{"compound": "CsRbHg3Sn2S8", "space_group": "P1", "method": "HISS+SOC", "volume [Å³/atom]": 30.8}
{"compound": "beta-Mn2V2O7", "space_group": "C2/m", "expt.": "volume 12.85 Å³/atom (diffraction)", "method": "PBEsol", "volume [Å³/atom]": 12.0}
{"compound": "CrIr5RhPd", "space_group": "P4/mmm", "method": "PBEsol", "volume [Å³/atom]": 13.7}
{"compound": "Ta5NbC3Se6", "space_group": "Cm", "method": "HSE06+D3(BJ)", "volume [Å³/atom]": 16.2}
{"compound": "Na2AgI2Cl", "space_group": "Immm", "method": "LDA", "volume [Å³/atom]": 26.3}
{"compound": "OsBiSe", "space_group": "P21/c", "method": "PBEsol", "volume [Å³/atom]": 21.0}
{"compound": "Ba2Ir2AlIn7", "space_group": "P2/m", "method": "PET-OMat-S (machine-learned potential)", "volume [Å³/atom]": 25.5}
{"compound": "ZrPtNi4", "space_group": "F-43m", "method": "LDA", "volume [Å³/atom]": 12.2}